C3H7N2NaO5 (P212121): theory against experiment

Volume: calculated: r²SCAN+rVV10 8.85 Å³/atom | experiment: 9.22 Å³/atom (100 K, diffraction)